First-principles data

In the lab, AgInO2 (R-3m) shows a smallest direct gap of 3.0 eV (3-layer polytype, powder, diffuse reflectance). HSEsol predicts that 3R-AgInO2 has a theoretical smallest direct gap of 2.491 eV.
DFT-PBE predicts that a (0001) slab of Zr3CN (space group R-3) (21.1 Å thick) (remark: doubtful: it includes the strain energy of another functional's geometry) has a surface energy of 2.93 J/m2.